ThIn3 (Pm-3m): theory against experiment

### Volume
| source | value | notes |
|---|---|---|
| r2SCAN | 26.36 Å³/atom | calculated |
| experiment | 30.51 Å³/atom | diffraction |

### Density
| source | value | notes |
|---|---|---|
| r2SCAN | 9.08 g/cm³ | calculated |
| experiment | 9.25 g/cm³ | L12, 298 K, X-ray powder diffraction |